{"formula": "rock-salt calcium sulphide", "sg": "Fm-3m", "expt.": "band gap 4.4 eV", "xc": "GGA-PBE", "calculated band gap [eV]": 2.29}
{"formula": "antifluorite lithia", "case": "P = 10 GPa", "expt.": "Li2O (antifluorite, Fm-3m) at ambient pressure: highest zone-centre phonon 520 cm⁻¹ (powder, Raman spectroscopy)", "xc": "PET-OMAD-S (machine-learned potential)", "remark": "without LO-TO splitting", "top optical phonon [cm-1]": 603}
{"formula": "rock-salt sodium bromide", "case": "P = 1 GPa", "expt.": "NaBr (Fm-3m) at ambient pressure: band gap 7.7 eV (single crystal)", "xc": "HSE06 hybrid DFT", "calculated band gap [eV]": 5.44}
{"formula": "B1 barium selenide", "case": "P = 1.5 GPa", "xc": "optB88-vdW", "hole mass (harmonic mean over directions) [m_e]": 0.425}
{"formula": "AlBP2", "sg": "P3m1", "xc": "GGA-PBEsol", "volume [Å³/atom]": 15.8}
{"formula": "Ca2AsI", "sg": "R-3m", "xc": "HSE06@PBE", "calculated band gap [eV]": 2.25}
{"formula": "TiRuCN", "sg": "P3m1", "xc": "GGA-PBEsol", "energy of formation [eV/atom]": -0.30}
{"formula": "intermetallic Ta3Ag", "sg": "Pm-3m", "xc": "WC", "density of states within about 0.2 eV of the Fermi level [states/eV per atom]": 1.173, "mean Fermi velocity [10⁵ m/s]": 3.738}